First-principles data

[LDA] Sn4S5Se3 (No. 6), ordering with Pm symmetry, 50% of pairs unlike: calculated electronic band gap = 0.55 eV; vs experiment: SnS1.25Se0.75 (alloy, P-3m1): optical gap = 1.71 eV (300 K, piezoreflectance)
[r²SCAN] CsCl-type AlRu: unit-cell edge length a = 2.982 Å, density ρ = 8.019 g/cm3, nearest-neighbor distance averaged over all atoms = 2.583 Å; vs experiment: a = 2.992 Å (diffraction), density = 7.87 g/cm³ (CsCl type (B2), theoretical density)
[PET-MAD-S 1.6 (machine-learned potential)] InAlAg2Te4 (No. 82) (remark: without LO-TO splitting): top zone-centre optical mode = 293 cm⁻¹
[optB86b-vdW] tetragonal InAgS2: average electron effective mass = 0.08 m0
[GGA-PBEsol] In2AlP3 (I-4m2): volume = 23.5 Å^3/atom
[PET-OMat-S (machine-learned potential)] TaAg (Cmmm) (remark: without LO-TO splitting): top zone-centre optical mode = 159 cm⁻¹
[GFN1-xTB (tight binding)] Si5GeN8 (Pm), +3% uniaxial strain along [100]: volume = 11.7 Å^3/atom
[Tersoff (force field)] 3C-SiC: ΔE relative to P3m1 = -489.9 meV/atom
[LDA] Ru, -1% (0001) biaxial strain: mean density of states in a window of roughly ±0.2 eV centred on E_F = 0.780 states/eV per atom, mean Fermi velocity ⟨v_F⟩ = 6.725 10⁵ m/s, energy relative to the unstrained structure = 6.550 meV/atom, direction-averaged in-plane stress σ_ip (positive for tension) = -8.120 GPa
[GGA-PBEsol] Cd2TeSe (No. 8): average electron effective mass = 0.04 m0
[r2SCAN+rVV10] CuC5N3H4S (No. 4), pressure: 4 GPa: volume = 9.7 Å^3/atom; vs experiment: CuC5N3H4S (P21) at ambient pressure: volume = 12.08 Å³/atom (293 K, diffraction)
[GGA-PBE] SnSiO4 (No. 216): volume = 22.9 Å^3/atom
[PW91] AlInPAs (No. 25): calculated electronic band gap = 0.80 eV
[GGA-PBE] CsPbClBr2 (P4/mmm), at 1 GPa: volume = 39.5 Å^3/atom
[GGA-PBEsol] V2CaBaO6 (No. 187): maximum atom-resolved spin moment = 0.211 μB
[SevenNet-l3i5 (machine-learned potential)] NbTa3N4O4 (No. 8), (100)-plane biaxial strain: -3%, cell clamped out of plane: energy relative to the unstrained structure = 37.96 meV/atom, direction-averaged in-plane stress σ_ip (positive for tension) = -15.33 GPa